| Crystal | Space group | System | Method | Computed band gap [eV] | lab value |
|---|---|---|---|---|---|
| Pb5Hg2S6Se | Imm2 | on the lattice of Cd5Hg2S6Se | r2SCAN meta-GGA | 0.2 | - |
| trigonal CsAgHfF6 | #149 | +6.75% shear deformation between [1-100] and [11-20] | HSE12 | 6.0 | - |
| anatase TiO2 | I41/amd | +1% biaxial strain in the (100) plane | HSE06 hybrid DFT | 3.6 | unstrained TiO2 (anatase, I41/amd): band gap 3.2 eV |
| monoclinic ordered InSe0.5S0.5 | #8 | - | LDA (VWN) | 1.0 | - |